ReW2SSe5 (No. 8), under biaxial strain of +3% in the (001) plane by r²SCAN+D3(BJ) → volume 20.8 A^3/atom
Al5Mn2Mo (No. 139) by optB86b-vdW (remark: doubtful: it includes the strain energy of another functional's geometry) → ΔE_f -0.23 eV atom⁻¹
dicalcium germanate (Ca2GeO4) (No. 40) by r²SCAN → volume 13.4 A^3/atom [expt.: Ca2GeO4 (Pnma): volume 14.46 Å³/atom (295 K, diffraction)]
NiSi2P3 (No. 44) by rMS-RPBEl → density of states within about 0.2 eV of the Fermi energy 0.218 states/eV per atom
Al2CoNi2FeMn2 (No. 115), in the unit cell of Mn2FeIr2CoAl2 by r²SCAN → computed E_g 0.00 eV
Hg5Pb2SeTe6 (No. 160) by PBEsol → ρ 9.535 g/cm³, ⟨d_NN⟩ 3.020 Å, cell length a 4.294 Å, cell length c 74.01 Å, ⟨d⟩ from the Hg site to its 6 NNs 3.007 Å
LaHfBiO6 (P312) by r²SCAN → elastic constant C33 135.7 GPa, elastic constant C44 56.09 GPa, ν (Hill average) 0.324, longitudinal sound speed in the polycrystalline material 5.061 km/s, v_t (polycrystal) 2.581 km/s, elastic Debye temperature θ_D 348.4 K
C10H8Br2F2N2Pd (No. 2) by r²SCAN+rVV10 → CBM effective mass 2.30 m_0
Zn2SSe (No. 8), Cm chemical order, 61% hetero-pairs by PET-OMat-S (machine-learned potential) → energy relative to the Cm ordering with 44% unlike pairs -3.035 meV per atom
SnY2Te4 (No. 8), at 0.5 GPa by HSE06 → CBM effective mass 0.34 m_0
PtVTiS6 (No. 8), under biaxial strain of -3% in the (010) plane by r²SCAN+D3(BJ) → volume 17.7 A^3/atom
Ag2K2Rb2AsP (No. 1), P1 chemical order, 50% hetero-pairs by r²SCAN → ΔE relative to the Pm configuration 0.263 meV per atom
Hf4Sr3BaO12 (No. 38) by LAK → CBM effective mass 0.60 m_0
BaNiO2 (Cmcm), +2.4% biaxial strain in the (100) plane by PBEsol → average in-plane stress (tensile positive) 4.081 GPa
ZnCu2GeTe4 (No. 39) by MACE-MPA-0 (machine-learned potential) → volume 28.7 A^3/atom
Cr4Al11 (P-1), +3.6% uniaxial strain along [100], other dimensions held by r²SCAN → density of states within about 0.4 eV of the Fermi energy 0.387 states/eV per atom, spin polarization near the Fermi level -46.14 %, max. atomic spin moment m_s 2.221 Bohr magnetons